First-principles data

Cl3HgTl [Pnma]; r²SCANh; computed least direct gap: 3.78 eV; computed band gap with spin-orbit coupling: 3.74 eV; density: 5.94 g/cm³; energy above competing phases: -14 meV/atom; vs experimental value: band gap 2.74 eV (single crystal, 292 K, optical absorption edge)